DFT results

Crystal & Space group & Case & Theory & Remark & Calculated smallest direct gap [eV] & experimental value \\
\hline
ordered W0.5Mo0.5Se2 & #51 & (100) in-plane biaxial strain of +1% & HSE06@PBE & - & 1.538 & unstrained W0.5Mo0.5Se2 (alloy, P63/mmc): smallest direct gap = 1.6 eV (80 K, reflectance) \\
SrBiO3 & P21/c & - & HSE06@PBE & - & 1.963 & - \\
SnSe & - & sheet & HSE03 & doubtful: the k-points may have missed a band edge, or a crossing of bands & 1.093 & - \\
ordered In0.25Ga0.25Al0.5N & #82 & - & PBE+D3 & - & 2.085 & - \\
SnC2O6 & #5 & - & HSE06@PBE & - & 5.202 & - \\
beta-MoSi2 & - & (0001) in-plane biaxial strain of +1% & HSEsol & - & 1.004 & - \\
Ba2HfTiO6 & Fm-3m & - & PBE0 & - & 4.560 & - \\
Al2O3 & #160 & +2.4% strain along [0001], no Poisson relaxation & HSE06@PBE & - & 5.598 & unstrained Al2O3 (hR10, R-3c): band gap = 8.7 eV (ceramic, >99% purity) \\
KH2PO3Te & Cm & +2.4% uniaxial strain along [010] & DFT-PBEsol & - & 3.008 & - \\
cubic ZnSe & - & -2% strain applied along the [111] axis & B3PW91 & - & 2.474 & unstrained ZnSe (zincblende, F-43m): band gap = 2.67 eV \\
ordered In0.75Al0.25N & #12 & +2% strain applied along the [001] axis & rev-vdW-DF2 & - & 1.314 & - \\
TiSi5N8 & #82 & 6 GPa & hybrid DFT (HSE06) & - & 4.335 & - \\
ordered Ca0.5Ba0.5TiO3 & #123 & - & DFT (r2SCAN) & - & 2.419 & - \\
AlGa2In3P6 & #21 & in the In3Ga2AlAs6 lattice & DFT-PBE & - & 0.589 & - \\
SnPbO3 & #221 & in the PbTiO3 lattice & HSEsol & - & 4.023 & unstrained SnPbO3 (Fd-3m): band gap = 2.8 eV (powder, UV-vis diffuse reflectance) \\
Zn6S2SeTe3 & #8 & - & DFT (LDA) & - & 0.951 & - \\
GeSi5N8 & I-4 & -3% uniaxial strain along [110] & PBE+D3(BJ) & - & 3.826 & - \\
MoSTe & #8 & +4.5% strain along [001], no Poisson relaxation & GW (G₀W₀@PBEsol) & - & 1.116 & - \\
BiSbO4 & Cmmm & at 4 GPa & WC & - & 1.820 & - \\
HgTe & P3221 & +2% biaxial strain in the (0001) plane, other dimensions held & HSE06@PBE & - & 1.431 & unstrained HgTe (F-43m): band gap = 0 eV (a semimetal, at an unstated temperature) \\
ordered CsPbCl1.5I0.5Br & #25 & - & PBEsol0 & - & 2.969 & - \\
half-Heusler FeTaSb & - & +1.5% strain applied along the [110] axis & DFT-PBE & - & 1.457 & - \\
AlYB2N4 & #6 & - & DFT-PBE & - & 1.198 & - \\
ordered CdS0.5Se0.5 & #156 & 1 GPa & DFT-PBE & - & 0.820 & - \\